DFT results

formula, symmetry, case, method, average volume per atom [A^3/atom], experiment
BaSi₂, P6/mmm, under 2 GPa, RPBE, 25.3, BaSi2 (P6/mmm) at ambient pressure: volume 26.87 Å³/atom (diffraction)
GaS, R3̄m, -, r²SCAN+D4, 21.8, GaS (P63/mmc): volume 21.57 Å³/atom (diffraction)